DFT results

Formula; Space group; Case; Functional; Remark; Result; experiment
tetragonal Na6PNbS8; P-4m2; -; r²SCAN; doubtful; orientationally averaged effective hole mass (harmonic average) 7.931 m_0; -
orthorhombic FePd3B4; Pmm2; -; MACE-MPA-0 (machine-learned potential); -; cell volume per atom 9.9 Å^3/atom; -
rhombohedral CdGeO3; R-3c; -; r²SCAN; -; calculated energy band gap 1.79 eV; -
MoO3; Cmcm; +1% uniaxial strain along [010], other dimensions held; HSE; -; calculated energy band gap 1.10 eV; unstrained MoO3 (orthorhombic alpha-MoO3, Pnma): band gap = 3.2 eV
monoclinic V6CSe2; C2/m; -; PET-OMat-S (machine-learned potential); without LO-TO splitting; top zone-centre optical mode 687 cm-1; -
tetragonal FePt3Zn2; P4/mmm; -; GGA-PBEsol; without LO-TO splitting; top zone-centre optical mode 207 cm-1; -
monoclinic C6H10S2; P21/c; -; HISS; -; calculated energy band gap 5.32 eV; -
BeO; P42/mnm; -; HSE; -; cell volume per atom 7.1 Å^3/atom; volume = 6.97 Å³/atom (diffraction)